Compound  Space group  Functional  R2SCAN gap without the coupling [eV]  measured
C2H7N7O  P21/c  r2SCAN  4.40  -
SrCa2WO6  R-3  r2SCAN  3.68  -
ferroelectric Al$_{2}$BaO$_{4}$  -  r2SCAN  4.76  optical gap = 6.5 eV (roughly, at 10 K, by ultraviolet excitation spectroscopy, on a powder)
Na4Y3ScO8  R-3m  r2SCAN  4.76  -
antimonselite (Sb$_{2}$Se$_{3}$)  -  r2SCAN  1.13  band gap = 1.2 eV (orthorhombic)
AuBiCl$_{6}$Na$_{2}$  No. 1  r2SCAN  3.57  -
BrH$_{2}$LuO$_{2}$  No. 11  r2SCAN  4.56  -
orthorhombic Ca$_{2}$Si  No. 62  r2SCAN  0.53  band gap = 0.9 eV (298 K)
SrCa2ZnF8  P2/m  r2SCAN  6.15  -
I$_{4}$KLa  No. 10  r2SCAN  2.93  -
LiCuF6  C2/c  r2SCAN  0.92  -
CdHfCl6  P-31c  r2SCAN  4.19  -